First-principles data

MACE-MPA-0 (machine-learned potential) predicts that YInGa2O6 in #164 has an isotropic shear modulus μ (Hill approximation) of 69.24 GPa, a VRH Young's modulus of 181.8 GPa, a C11 of 233.6 GPa, a C12 of 120.1 GPa, a C13 of 127.8 GPa and a C33 of 235.4 GPa.

HSE06 hybrid DFT predicts that a sheet of Sc2Te3 (+2% uniaxial strain along a shortest lattice vector, other dimensions held) has a calculated energy gap of 1.4 eV.

GFN1-xTB (tight binding) gives brookite TiO2 (under biaxial strain of -0.5% in the (001) plane) a volume of 10 Å³/atom. Experimentally, unstrained TiO2 (Pbca) has a volume of 10.72 Å³/atom (diffraction).

MACE-MPA-0 (machine-learned potential) gives In3Ga2AlP6 in #8 an isotropic shear modulus μ (Hill approximation) of 36.16 GPa, a VRH Young's modulus of 93.75 GPa, a Hill-averaged Poisson ratio of 0.296, an empirical-model Hv of 5.461 GPa, a longitudinal sound velocity vl (polycrystalline) of 5.541 km s⁻¹ and a transverse wave speed cT in a polycrystalline solid of 2.982 km s⁻¹.

MACE-MPA-0 (machine-learned potential) gives Na4RuIrO6 in #5 (under 6 GPa) a volume of 11 Å³/atom.

r2SCAN meta-GGA predicts that K2MnPI in #46 (ferromagnetic configuration) has a magnetic moment of 1.0 μB per atom.

rev-vdW-DF2 predicts that ordered Ge0.25Sn0.75O in #123 has a theoretical density of 6.458 g/cc, an average nearest-neighbour interatomic distance of 2.384 Å, a unit-cell edge length a of 3.536 Å, a lattice parameter c of 10.13 Å and a mean bond length between the Ge site and its 2 nearest neighbours of 2.288 Å.

PBE0 gives PbLa2TiO6 in R-3 (at 4.5 GPa) a calculated energy gap of 3.7 eV.

DFT (PBE) gives CrCoZnSi in #216 (under 6 GPa) a volume of 12 Å³/atom.

DFT (PBEsol) gives Hf2InC MAX phase a heat of formation of -0.8 eV/atom.

r2SCAN meta-GGA gives VMn5O8 in #12 a magnetic moment of 0.4 μB per atom.

GFN1-xTB (tight binding) predicts that WNbS2Se2 in #156 (remark: doubtful: it relaxed to a cell whose proportions differ from the given one's by over 8%) has a density of states within about 0.2 eV of the Fermi energy of 0.767 states/eV per atom, an isotropic shear modulus μ (Hill approximation) of 21.88 GPa, a VRH Young's modulus of 58.09 GPa, a C11 of 138.5 GPa, a C12 of 34.14 GPa and a C13 of 14.83 GPa.

PET-OMAD-S (machine-learned potential) gives ordered Sc0.25Al0.75N in #221 a longitudinal sound velocity vl (polycrystalline) of 11.14 km s⁻¹, a transverse wave speed cT in a polycrystalline solid of 6.914 km s⁻¹ and a Debye temperature (elastic) of 1084 K.

PBE0@PBE gives 3R-MoS2 in R3m (+1.5% biaxial strain in the (0001) plane) a calculated energy gap of 1.8 eV.

DFT (PBEsol) gives ordered Hf0.8Zr0.2N in #166 (under 5 GPa) a density of states within about 0.2 eV of the Fermi energy of 0.321 states/eV per atom.

DFT-LDA predicts that RuCoAl2 in #123 has a heat of formation of -0.7 eV/atom.